Computed values

chromium triiodide (P-31m); optB88-vdW; highest spin magnetic moment among all atomic sites: 3.001 μB; vs expt.: CrI3 (R-3): ordered moment = 3 μB (for Cr, 4 K, neutron powder diffraction)
Zn2IrTa (I-4m2); LDA (remark: doubtful: the gap is so narrow that the bands may be crossed or inverted); calculated direct band gap: 0.878 eV
Be2La2O5 (C2/c), neutral H interstitial, 36-atom cell, from the pure elements; GGA-PBEsol; energy of formation: 1.82 eV
SrPdAs (P63/mmc); HSE (remark: doubtful: it includes the strain energy of another functional's geometry); E_f: -1.10 eV per atom
Cu3CaSi3GeO12 (R-3); GGA-PBEsol (remark: doubtful); average electron effective mass: 5.04 m₀
dicobalt germanide, film, in (100) orientation,, about 7 Å thick, with Pt for the outermost Co; HSE (remark: doubtful: the run may have ended in a false, metastable or unconverged electronic or spin state); vacuum work function: 4.72 eV
WMoCrC3 (P3m1), (11-20) surface, 7.1 Å film; HSEsol (remark: doubtful: it includes the strain energy of another functional's geometry); surface energy σ: 3.95 J m⁻²
Ta2Zn3O8 (C2/c), Sb at the Zn position (site 2 of 2), 1 in 6; DSH; calculated electronic gap between occupied and empty levels: 2.427 eV; net μ_spin per cell: 1 μB; highest spin magnetic moment among all atomic sites: 0.159 μB
PtAg5 (C2/m); r²SCAN; electronic DOS in a window of about ±0.4 eV centered on the Fermi energy: 0.303 states/eV per atom
GaInAsSb (I212121), Ge at the As position, 25% Ge; GGA-PBEsol; cell parameter a: 6.069 Å; lattice constant b: 6.067 Å; length of lattice vector c: 12.27 Å; average bond length at the dopant site (4 nearest neighbors): 2.537 Å; volumetric strain based on volume per atom: -0.138 %
Au8Pd3 (001) surface (C2/m), 9.9 Å film; HISS; electronic DOS in a window of about ±0.2 eV centered on the Fermi energy: 0.222 states/eV per atom
Ga3ZnLa (001) surface (P21/m), 5.7 Å film; GGA-PBEsol; calculated band gap: 0.00 eV